Computed values

SiSn₃ (P4̄m2), -3% biaxial strain in the (100) plane by GGA-PBE -> E_strain 16.26 meV/atom, mean in-plane stress (negative in compression) -2.753 GPa
B₈CrMn (C2/m) by GGA-PBE -> a 7.177 Å, b lattice parameter 2.899 Å, length of lattice vector c 7.171 Å, mass density 4.352 g/cm^3, mean nearest-neighbor separation 1.792 Å, conventional unit-cell parameter β 98.31 degrees
HfMo₂O₈Ti (P2/m), +1% uniaxial strain along [001] by r²SCAN -> density of states within about 0.4 eV of the Fermi energy 0.305 states/eV per atom, spin polarization ratio near the Fermi energy 99.37 %, maximum local spin moment 1.051 μ_B, E_strain 0.504 meV/atom, σ_uniaxial (tensile > 0) 1.421 GPa
Cu₅Pd₄Sn₃ (P3m1) by PET-OMat-S (machine-learned potential) (remark: without LO-TO splitting) -> highest Γ-point phonon frequency 179 cm⁻¹
Al₂As₃Ga₂P (Cm), -1% uniaxial strain along [100] by r²SCAN -> effective mass of electrons 0.12 m_0
C₃GeSi₆ (Cm), +2% biaxial strain in the (001) plane by GGA-PBEsol -> a 11.62 Å, b lattice parameter 3.400 Å, length of lattice vector c 8.436 Å, mass density 3.181 g/cm^3, mean nearest-neighbor separation 1.913 Å, minimum first-shell distance around C 1.593 Å
C₈GeSi₇ (R3m) by GGA-PBE -> hole effective mass m_h* harmonically averaged over directions 0.670 m_0
chalcopyrite As₂MgSn by GGA-PBEsol -> incompressibility 51 GPa
t-hafnium oxide, +2% biaxial strain in the (110) plane by WC -> softest optical mode frequency at q = 0 (negative if unstable) 29.28 cm⁻¹
Na3Cd (Fm-3m) by WC -> mean atomic volume 28.8 Å³ per atom
AlIn₃O₆ (R3) by GGA-PBEsol -> effective mass of electrons 0.20 m_0
Ba2Hf2N3F3 (P-4m2) by PET-MAD-S 1.6+D3(BJ) (machine-learned potential) -> Voigt–Reuss–Hill shear modulus 73.91 GPa, VRH Young's modulus 186.2 GPa, C11 249.0 GPa, C12 79.99 GPa, C13 68.95 GPa, C33 229.1 GPa
Ge₄Ni₂PdPt (Pm) by TPSS (remark: doubtful: the average over energy may be far from the value at the Fermi level itself, and can even change the other way) -> density of states within about 0.2 eV of the Fermi energy 0.300 states/eV per atom
Na2NbNO6 (R32), at 5 GPa by HSE06@PBE -> calculated bandgap 3.21 eV
Al₅As₃PSb (Cm) by r²SCAN -> mass density 3.612 g/cm^3, mean nearest-neighbor separation 2.447 Å, a 13.43 Å, b lattice parameter 4.057 Å, length of lattice vector c 9.935 Å, conventional unit-cell parameter β 119.5 degrees
GeSi₂Sn (P4̄m2), -2.4% biaxial strain in the (001) plane by GFN1-xTB (tight binding) -> mean atomic volume 24.4 Å³ per atom
Mo₂SSe₃ (P3m1), +1.5% biaxial strain in the (0001) plane, other dimensions held by PBE+D3(BJ) -> E_strain 6.167 meV/atom, mean in-plane stress (negative in compression) 3.459 GPa
zinc sulfide (P6₃/mmc) by PET-OMat-S (machine-learned potential) -> mean atomic volume 25.6 Å³ per atom; vs measured: ZnS (10-layer polytype, P63mc): volume 19.76 Å³/atom (diffraction)
As₂BaMn₂O₈ (R3̄) by r²SCAN -> magnetization M 0.00 μ_B/atom
hafnium tetrachloride (P2/c), -1% uniaxial strain along [001] by PBE+D3(BJ) -> longest center-to-vertex distance in the Hf coordination polyhedron 2.649 Å, mean lateral strain ε_lat 0.279 %
Cr₃GaP (Pm3̄m) by HSE -> maximum local spin moment 3.223 μ_B
HfSi3O8 (P-4m2), at 12 GPa by rSCAN -> calculated lowest direct bandgap 4.576 eV
cuprostibite (dicopper antimonide) by r²SCAN -> density of states within about 0.2 eV of the Fermi energy 0.277 states/eV per atom
AlInO₃ (R32), +1.5% uniaxial strain along [1-100] by GGA-PBEsol -> mean atomic volume 10.6 Å³ per atom
Ba₂HfO₆Zr (P4/mmm) by GGA-PBE -> mass density 7.082 g/cm^3, mean nearest-neighbor separation 2.278 Å, a 4.218 Å, length of lattice vector c 8.439 Å, mean bond length between the Hf site and its 5 nearest neighbours 2.103 Å
AlAs₂Ga₄P₃ (R3m) by GGA-PBEsol -> calculated bandgap 1.21 eV
Sc2InGaO6 (R3) by SevenNet-l3i5 (machine-learned potential) -> C44 66.78 GPa, Poisson's ratio (Hill) 0.319, longitudinal sound velocity v_l (polycrystalline) 7.059 km s⁻¹, aggregate shear-wave velocity V_S 3.639 km s⁻¹, elastic-constant Debye temperature T_D 533.4 K
TiYAl2O6 (P4/mmm) by revPBE -> calculated bandgap 0.00 eV
Co₄HfSi₄Zr (Cmmm) by SevenNet-0 (machine-learned potential) -> ΔH_f -0.81 eV/atom
GaSn₁₁ (Cm) by DFT-LDA -> ΔH_f 0.07 eV/atom
Ga8Se5S3 (P3m1) by PBEsol+D3 (remark: doubtful: it includes the strain energy of another functional's geometry) -> ΔH_f -0.62 eV/atom
Cd₃HgO₄ (C2/m) by MACE-MPA-0 (machine-learned potential) -> ΔH_f -0.93 eV/atom